DFT results

hcp Cu in P63/mmc, +2% biaxial strain in the (0001) plane | EAM (force field) | lowest optical phonon frequency at Γ (imaginary shown as negative) 118.8 cm⁻¹
SnSi6C3 in Cm | PET-OMAD-S (machine-learned potential) | volume 13.7 Å³/atom
gallium arsenide (GaAs) in P63/mmc | GFN1-xTB (tight binding) (remark: doubtful: it relaxed to a cell whose proportions differ from the given one's by over 8%; without LO-TO splitting) | top zone-centre optical mode 284 cm⁻¹; vs expt.: GaAs (F-43m): highest zone-centre phonon 269.1 cm⁻¹ (polycrystal, 295 K, micro-Raman)
lithium metathioborate (LiBS2) in I-42d | PBE+D3(BJ) | calculated energy band gap 2.52 eV
Sc3CoC4 in Immm, (001) biaxial strain, ε = -1% | PBE | volume 10.9 Å³/atom; vs expt.: unstrained Sc3CoC4 (Immm): volume 11.11 Å³/atom (293 K, diffraction)
HfSiC2 in P3m1, +2% uniaxial strain along [0001], other dimensions held | r2SCAN | calculated energy band gap 1.39 eV
magnesium tin nitride (MgSnN2) in R3m | revPBE+D3(BJ) | volume 14.0 Å³/atom
VNbO4 in Cmmm | PBE | DOS near E_F (about ±0.2 eV) 0.576 states/eV per atom | spin polarization around the Fermi energy 84.51 % | largest single-site spin moment (m_max) 1.301 μ_B
Li2TiWO6 in P4/m | PBEsol (remark: without LO-TO splitting) | top zone-centre optical mode 880 cm⁻¹
ordered Ba0.8Ca0.2O in I4/mmm | SevenNet-0 (machine-learned potential) | stiffness matrix element C44 27.91 GPa
GaAlO3 in R-3 | MACE-MPA-0 (machine-learned potential) | formation energy from the elements -2.58 eV/atom
h-scandium nitride in P63/mmc | MACE-MPA-0 (machine-learned potential) | G_Hill 77.98 GPa | modulus of elasticity (Hill average) 202.5 GPa | Poisson's ratio (Voigt–Reuss–Hill average) 0.298 | longitudinal sound velocity v_l (polycrystalline) 8.616 km/s | transverse sound velocity v_t of the polycrystalline aggregate 4.617 km/s | elastic-constant Debye temperature T_D 646.6 K; vs expt.: ScN (Fm-3m): Debye temperature 721 K
cubic perovskite yttrium orthoaluminate | HSE06 | calculated energy band gap 4.38 eV
BaSrZr2O6 in P4/mmm, at a pressure of 4.5 GPa | optB88-vdW (remark: doubtful) | m_h* (harmonic average over directions) 1.271 m0
cobalt orthosilicate (Co2SiO4) in I-42m | PBE | magnetization M 0.86 μB per atom
CsCl-type CsI in Pm-3m, -2.4% biaxial strain in the (110) plane | SCAN | elastic strain energy 5.052 meV atom⁻¹ | half-trace of the in-plane stress tensor (compression negative) -0.730 GPa